When trigonal Sb3Al3PAs5 [P3m1] is calculated with LDA, the atomic volume is 27 Å^3/atom. When rhombohedral Bi2Se3 ((0001)-plane biaxial strain: +3%, cell clamped out of plane) is calculated with LDA, the E_strain is 18.04 meV per atom and the average of the two in-plane principal stresses (tension taken as positive) is 3.300 GPa. When Mo2SSe2Te [P3m1] (+1% biaxial strain in the (0001) plane) is calculated with WC, the harmonic average of the effective mass of holes over crystal directions is 0.858 m0. We ran r²SCAN on cubic SnBaO3 [Pm-3m] (remark: doubtful) and found that its calculated E_gap is 1.5 eV. Measurements on it find a band gap of 2.97 eV (cubic perovskite, single crystal, 300 K, STEM-EELS).